Computed values

GaAl5As6 [P31m] | HSE06@PBE | calculated lowest direct band-gap energy E_dir: 2.196 eV
MnSe [P63/mmc] | DFT (r2SCAN) (remark: not the ground state) | total magnetic moment per atom: 2.22 Bohr magnetons per atom
hexagonal La2O3 [P-3m1] | PBE0@PBE | calculated E_gap: 6.47 eV; vs measured: band gap 5.5 eV (optical edge)
Hf2CN [P4/mmm], -2.4% biaxial strain in the (001) plane | DFT (PBE) | DOS within ~0.2 eV of E_F: 0.219 states/eV per atom | average v_F: 9.032 10⁵ m/s | energy relative to the unstrained structure: 30.01 meV atom⁻¹ | mean biaxial stress (tension positive): -17.32 GPa
Hf2ZrTi2N5 [Imm2], +1% biaxial strain in the (001) plane | DFT (PBEsol) | longest Hf bond length in the first coordination shell: 2.235 Å | strain component in the direction normal to (001): -0.678 %
Te [Pm-3m] | DFT-LDA (remark: doubtful: it includes the strain energy of another functional's geometry) | structural energy difference relative to the P3121 form: 16.79 meV atom⁻¹
TaSi4C5 [R3m] | PET-OMat-S (machine-learned potential) | elastic tensor component C44: 63.57 GPa | polycrystalline Poisson's ratio ν (Hill average): 0.265 | polycrystalline longitudinal elastic wave velocity v_l: 8.194 km/s | aggregate shear-wave velocity V_S: 4.636 km/s | Debye temperature Θ_D from the average sound velocity: 685.2 K
ScGe2SbTe5 [P3m1] | rev-vdW-DF2 | electron effective mass m*: 0.26 m0
CoPd2NiGe4 [Pm], -1% biaxial strain in the (001) plane | MACE-MPA-0 (machine-learned potential) | average volume per atom: 14.9 Å³ per atom
CdZnSSe [P3m1], -0.75% biaxial strain in the (0001) plane | DFT (r2SCAN) | calculated lowest direct band-gap energy E_dir: 1.266 eV; vs measured: Cd0.5Zn0.5S0.5Se0.5 (wurtzite, P63mc): band gap 2.43 eV (film, 300 K, optical transmission)
ZnMgO2 [P3m1], (0001)-plane biaxial strain: +2% | DFT (PBEsol) | hole effective mass (harmonic mean over directions): 0.929 m0 | energy relative to the unstrained structure: 5.367 meV atom⁻¹ | mean biaxial stress (tension positive): 3.482 GPa
Nb3Ti2HfN6 [C2/m], -2% uniaxial deformation along [001] | DFT (PBEsol) | longest Nb bond length in the first coordination shell: 2.266 Å | mean strain normal to the load axis: 0.614 %